* trigonal Y2Pt3PdAl2 (space group P3m1), -1.5% strain applied along the [0001] axis: revTPSS electronic density of states near the Fermi level (within about 0.2 eV) 0.531 states/eV per atom
* hexagonal UCuGa (space group P6_3/mmc): GGA-PBEsol (remark: without LO-TO splitting) highest-frequency Γ mode without LO–TO splitting 194 cm⁻¹
* rhombohedral Ti2VNi3 (space group R-3m): LDA (VWN) calculated band gap Eg 0.0 eV
* orthorhombic ScRh4Al3 (space group Pmmm), lattice fixed to that of ScRh4Ga3: WC calculated band gap Eg 0.0 eV
* monoclinic InGaB2P4 (space group C2), Amm2-ordered: HSE calculated band gap Eg 0.8 eV
* tetragonal Cs2MoF5 (space group P4/mmm): GGA-PBEsol calculated band gap Eg 1.7 eV
* Be2Ge2P3Bi (space group C2): TASK conduction-band effective mass 0.29 m0
* orthorhombic Ta3N5 (space group Cmcm), +1.5% strain applied along the [001] axis: r²SCAN volume per atom 13 A^3/atom; vs lab value: unstrained Ta3N5 (Cmcm): volume 12.73 Å³/atom (diffraction)
* hexagonal YbAu2 (space group P6/mmm): WC electronic density of states near the Fermi level (within about 0.2 eV) 1.397 states/eV per atom, mean carrier speed at the Fermi energy 2.008 10⁵ m/s
* Sn2GeSe3 (space group C2/m), C2/m order: WC calculated band gap Eg 0.0 eV
* tetragonal Ti3Mo4 (space group I4/mmm), +0.8% biaxial strain parallel to (001): HSE volume per atom 16 A^3/atom
* tetragonal Ti6RuRh (space group I4/mmm): HSE formation energy -0.5 eV per atom
* monoclinic Cr3Te2Se2 (space group C2/m), nonmagnetic calculation: OFR2 calculated band gap Eg 0.0 eV
* orthorhombic ZrRhGa (space group Pnma): vdW-DF-C09 electronic density of states near the Fermi level (within about 0.4 eV) 0.637 states/eV per atom, total energy with respect to the P-62m structure 51.95 meV atom⁻¹
* 21R-SiC, external pressure of 2 GPa: revTPSS hole effective mass (harmonic mean over directions) 0.623 m0; vs lab value: SiC (α, hexagonal, P63mc) at ambient pressure: hole mass 1 m_e
* tetragonal ordered BaTe0.5Se0.5 (space group P4/mmm): evGW0@r²SCAN calculated band gap Eg 2.2 eV
* hexagonal CaGaPb (space group P6_3/mmc): SevenNet-l3i5 (machine-learned potential) elastic stiffness coefficient c44 13.54 GPa, νH 0.383, aggregate compressional wave velocity VP 2.838 km/s, isotropic aggregate VS 1.235 km/s, Debye temperature from elastic constants 137.8 K
* Cs2SnGeI6 (space group R3m), +2% uniaxial strain along [11-20]: PET-MAD-S 1.6 (machine-learned potential) (remark: doubtful: the cells may differ in a second way, such as a distortion that only some of them made, so their differences needn't come from the stated change) strain-induced change in total energy -0.409 meV atom⁻¹, uniaxial stress σ (positive in tension) 0.285 GPa
* orthorhombic VNi (space group Pmma): r²SCAN+rVV10 calculated band gap Eg 0.0 eV
* cubic CaO (space group Pm-3m): revTPSS conduction-band effective mass 0.59 m0; vs lab value: CaO (phase not stated): electron mass 0.5 m_e (700 K, Hall mobility)
* orthorhombic BaCeGe2 (space group Cmcm): PET-OMat-S (machine-learned potential) formation energy -0.6 eV per atom
* orthorhombic Ca2SnO4 (space group Pbam), +2% biaxial strain parallel to (100): GGA-PBEsol strain-induced change in total energy 7.844 meV atom⁻¹, mean in-plane stress σ∥ (positive = tensile) 4.894 GPa
* 2H-WSSe: LDA bulk elastic modulus 68 GPa
* triclinic C5H6N2Se4 (space group P-1), external pressure of 6 GPa: LDA electronic density of states near the Fermi level (within about 0.4 eV) 0.081 states/eV per atom
* trigonal HgB2C8N8 (space group P-3m1), external pressure of 1.5 GPa: HSE06+D3 (remark: doubtful) hole effective mass (harmonic mean over directions) 3.155 m0
* monoclinic Pb6S2SeTe3 (space group C2/m): r²SCAN lowest photon energy hν with α ≥ 10 μm⁻¹ 1.629 eV, reflectance at 589 nm 56.74 %, real part of the complex refractive index at 589 nm 6.455, extinction coefficient k at 589 nm 2.027, real part of the complex refractive index at 193 nm 0.886, extinction coefficient k at 193 nm 1.373
* ilmenite LiNbO3, +2.25% strain applied along the [1-100] axis: HSE calculated band gap Eg 5.5 eV; vs lab value: unstrained LiNbO3 (R3c): optical gap 3.8 eV (optical absorption)
* triclinic C30H12O4 (space group P-1): HSE06+D3 (remark: doubtful) conduction-band effective mass 3.17 m0
* rhombohedral NaLi5Se6 (space group R32): vdW-DF electronic density of states near the Fermi level (within about 0.4 eV) 0.334 states/eV per atom
* RuGa2 (space group Fddd), +0.5% biaxial strain in the (001) plane: QSGW calculated lowest direct bandgap 1.619 eV
* SnTiO3 (space group I4/m): GGA-PBEsol hole effective mass (harmonic mean over directions) 0.756 m0
* trigonal CsPdO6Br (space group P312): SevenNet-l3i5 (machine-learned potential) volume per atom 17 A^3/atom